Computed values

At the DFT (PBE) level, Ba<sub>6</sub>GeN<sub>2</sub>Te (#187) (+1% biaxial strain in the (0001) plane) shows a (0001) out-of-plane strain of -0.138 %.
According to PET-OMAD-S+D3(BJ) (machine-learned potential), 3R-WS2 (R3m) (+1.2% shear strain between [1-100] and [0001]) (remark: without LO-TO splitting) has a highest Γ-point phonon frequency of 433 cm^-1. Experimentally, unstrained WS2 (P63/mmc) has a highest zone-centre phonon of 438.3 cm⁻¹ (powder, 300 K, infrared reflectance).
At the DFT-LDA level, SiPN<sub>3</sub> (#38) (remark: without LO-TO splitting) shows a highest Γ-point phonon frequency of 1144 cm^-1.
At the PET-OMAD-S (machine-learned potential) level, Ru3Sb4 (C2/m) shows a lowest ω<sub>opt</sub>(Γ) (< 0 if imaginary) of 79.29 cm^-1.